At the r2SCAN level, the calcium telluride CaTe [P6₃/mmc] shows an average volume per atom of 32.7 Å³/atom. Experimentally, CaTe (Fm-3m) has a volume of 31.93 Å³/atom (diffraction).